Calculated properties

Formula; Symmetry; System; Functional; Result; measured
Fe4RhCo3; P4/mmm; at 3 GPa; optB86b-vdW; magnetization M 2.15 Bohr magnetons per atom; -
V₄CN₃; P3m1, #156; uniaxially strained by -1.5% along [112̄0]; PBE; "D(E) averaged from about 0.2 eV below to about 0.2 eV above EF 0.732 states/eV per atom; total energy per atom referenced to zero strain 0.869 meV atom⁻¹; uniaxial tensile stress (negative in compression) -1.793 GPa"; -
hexagonal niobium diboride; -; -; rSCAN; atomic volume 9.3 Å3/atom; -
manganese diselenide (MnSe₂); Fd3̄m, #227; -; PBE; bulk modulus K 33 GPa; MnSe2 (Pa-3): bulk modulus 56.1 GPa (powder, synchrotron X-ray diffraction in a diamond-anvil cell)